DFT results

Calculations on cubic spinel zinc indate with r2SCAN yield a cell volume per atom of 12.7 A^3/atom. Calculations on rhombohedral Bi₁₀Te₃ (bismuth telluride) (R-3m) with r2SCAN+rVV10 yield a cell volume per atom of 35.3 A^3/atom. With HSE06+D3, we obtain for Mg3N2 (Ia-3) a cell volume per atom of 11.7 A^3/atom. Calculations on orthorhombic antimony selenoiodide (SbSeI) (Pnma) with rev-vdW-DF2 yield a cell volume per atom of 31.8 A^3/atom. As measured, SbSeI (Pnma) has a volume of 31.15 Å³/atom (diffraction). With r2SCAN+rVV10, we obtain for NbCl4 (C2/m) a cell volume per atom of 24.3 A^3/atom. In the lab, it shows a volume of 24.57 Å³/atom (diffraction). With r2SCAN+rVV10, we obtain for Nb2CuSi2 (C2/m) a cell volume per atom of 14.4 A^3/atom. With r2SCAN+rVV10, we obtain for rhombohedral Fe₅Ir₃ intermetallic (R-3m) a cell volume per atom of 13.1 A^3/atom. Calculations on tetragonal KAgSn₃ intermetallic (I4mm) with r2SCAN yield a cell volume per atom of 28.8 A^3/atom. With HSE06, we obtain for monoclinic CaLa₂TiO₆ (calcium lanthanum titanium oxide) (P2₁/c) a cell volume per atom of 13.5 A^3/atom. With r2SCAN, we obtain for orthorhombic SrCoGa₄ intermetallic (Pmma) a cell volume per atom of 18.4 A^3/atom. With r2SCAN, we obtain for tetragonal GdRuSb₂ (gadolinium ruthenium antimonide) (P4/nmm) a cell volume per atom of 23.4 A^3/atom. Calculations on La2O2Te (I4/mmm) with HSE06 yield a cell volume per atom of 22.3 A^3/atom. As measured, it has a volume of 22.26 Å³/atom (diffraction). With r2SCAN, we obtain for monoclinic gadolinium oxyorthosilicate (Gd₂SiO₅) (P2₁/c) a cell volume per atom of 12.9 A^3/atom. Calculations on cubic ZrHf₃BN₃ (Pm-3m) with r2SCAN yield a cell volume per atom of 12.2 A^3/atom. Calculations on monoclinic HZO (HfZrO₄) (P2₁/c) with r2SCAN+rVV10 yield a cell volume per atom of 12.6 A^3/atom. Calculations on Ti3Cu2 (I4/mmm) with r2SCAN yield a cell volume per atom of 14.9 A^3/atom. With r2SCAN+rVV10, we obtain for Ag2Al2Te3Se (C2) a cell volume per atom of 28.7 A^3/atom. Calculations on cubic Sc₃AsTe₃ (I4₁32) with HSE06 yield a cell volume per atom of 26.8 A^3/atom. With HSEsol, we obtain for monoclinic Ba₅Bi₂O₂ (barium bismuth oxide) (Cc) a cell volume per atom of 34.9 A^3/atom. Calculations on spinel magnesium scandium sulfide with r2SCAN+rVV10 yield a cell volume per atom of 21.4 A^3/atom. Measurements on it find a volume of 21.43 Å³/atom (diffraction). Calculations on orthorhombic CoPd₂Te₂ (cobalt palladium telluride) (Ibam) with r2SCAN+rVV10 yield a cell volume per atom of 18.0 A^3/atom. With r2SCAN, we obtain for tetragonal lanthanum cobalt oxyphosphide (LaCoPO) (P4/nmm) a cell volume per atom of 16.4 A^3/atom. With r2SCAN, we obtain for orthorhombic K₂Zn₅As₄ (potassium zinc arsenide) (Cmcm) a cell volume per atom of 21.5 A^3/atom. Measurements on K2Zn5As4 (Cmcm) find a volume of 21.57 Å³/atom (173 K, diffraction). Calculations on inverse perovskite PbSr₃O with r2SCAN yield a cell volume per atom of 27.6 A^3/atom. As measured, it has a volume of 27.32 Å³/atom (diffraction). Calculations on tetragonal Sc₂SeS (P4/mmm) with r2SCAN yield a cell volume per atom of 19.0 A^3/atom. With r2SCAN, we obtain for monoclinic BaRhBi intermetallic (C2/m) a cell volume per atom of 30.3 A^3/atom. Calculations on rhombohedral Al₆C₃N₂ (R-3m) with HSE06 yield a cell volume per atom of 10.8 A^3/atom. Measurements on it find a volume of 11.08 Å³/atom (diffraction). With r2SCAN, we obtain for V2FeB2 (P4/mbm) a cell volume per atom of 9.4 A^3/atom. With r2SCAN, we obtain for cubic BaPtSi (barium platinum silicide) (P2₁3) a cell volume per atom of 24.8 A^3/atom. Calculations on cubic MnRhZn₆ intermetallic (Fm-3m) with r2SCAN yield a cell volume per atom of 13.6 A^3/atom. Calculations on orthorhombic SrNiGe (strontium nickel germanide) (Pnma) with r2SCAN yield a cell volume per atom of 22.5 A^3/atom. As measured, it has a volume of 22.71 Å³/atom (293 K, diffraction). With r2SCAN+rVV10, we obtain for tetragonal AgAlSnSe₄ (silver aluminum tin selenide) (I-4) a cell volume per atom of 26.7 A^3/atom.